First-principles data

SevenNet-l3i5 (machine-learned potential) predicts that Ba2Cu2PSbF2 (space group P4mm) has a shear modulus (Hill average) of 19.99 GPa, a Young's modulus (Hill average) of 53.76 GPa, an elastic constant C11 of 91.43 GPa, an elastic constant C12 of 30.06 GPa, an elastic constant C13 of 49.71 GPa and an elastic constant C33 of 79.44 GPa. MACE-MPA-0 (machine-learned potential) predicts that WMoC (space group Pca21) (+1.6% uniaxial strain along [001], other dimensions held) has an energy relative to the unstrained cell of 4.791 meV/atom and a uniaxial stress, positive in tension of 7.474 GPa. HSE06 gives Ag5Al2 (space group P-1) (remark: doubtful: it includes the strain energy of another functional's geometry) an energy of formation of -0.05 eV per atom. r2SCAN gives Ti2CoCu (space group P4/mmm) (remark: doubtful) a net moment of 0.00 μB per atom. SevenNet-0 (machine-learned potential) predicts that NbNi7 (space group Fm-3m) has a longitudinal speed of sound in a polycrystal of 5.795 km/s, a transverse speed of sound in a polycrystal of 2.685 km/s and an elastic Debye temperature of 396.9 K. MACE-MPA-0 (machine-learned potential) gives ZrNiGe (space group Pnma) (+2% uniaxial strain along [010], other dimensions held) an energy relative to the unstrained cell of 4.690 meV/atom and a uniaxial stress, positive in tension of 4.667 GPa. MACE-MPA-0 (machine-learned potential) predicts that Pb3SnS2Se2 (space group Pmm2) has an energy of formation of -0.52 eV per atom. PBE0 gives Cu2CdIn2Se5 (space group Cm) (+0.8% biaxial strain in the (001) plane) a calculated smallest direct gap of 1.238 eV. HSE06+D3 gives CS2 (space group Cmce) (remark: doubtful: two programs disagree under rVV10) a lattice constant c of 9.582 Å. Experimentally, it has a = 6.344, b = 5.524, c = 8.997 Å (single crystal, 143 K, single-crystal X-ray diffraction, on the paper's own axes). r²SCAN-L predicts that Pd7PbAs2 (space group I4/mmm) (remark: doubtful) has a density of states within about 0.2 eV of the Fermi level of 0.473 states/eV per atom. SevenNet-0 (machine-learned potential) predicts that SrIn4Ge3 (space group P4/mmm) (remark: without LO-TO splitting) has a top optical phonon of 165 cm⁻¹. PBEsol predicts that Cr3CoAl4 (space group P4/mmm) has an energy of formation of -0.11 eV per atom.